First-principles data

[evGW0@r2SCAN] ZrSrSeO6 (P312): calculated minimum vertical band gap = 4.642 eV
[DFT (r2SCAN)] Sc2TeSe3 (P1), -3% biaxial strain in the (010) plane: calculated minimum vertical band gap = 0.620 eV
[DFT (r2SCAN)] Na2RbSbO4 (I-42m), +3% isotropic strain within the (001) plane: calculated minimum vertical band gap = 3.301 eV
[hybrid DFT (HSE06)] ScGaAlN3 (P3m1), -1.5% biaxial strain in the (0001) plane: calculated minimum vertical band gap = 3.103 eV
[SCAN+rVV10] In2AlGaSbAs3 (Cm): calculated minimum vertical band gap = 0.367 eV
[DFT (PBEsol)] AcCsTe2 (P6_3/mmc): calculated minimum vertical band gap = 2.045 eV
[TPSS] IrNaK2H6 (Fm-3m), +1.6% equibiaxial strain in (110), other strain components zero: calculated minimum vertical band gap = 2.685 eV
[LC-ωPBE] SiP (C2/m), +3% uniaxial deformation along [010], cell otherwise fixed: calculated minimum vertical band gap = 5.755 eV [observed: unstrained SiP (Cmc21): band gap = 1.71 eV]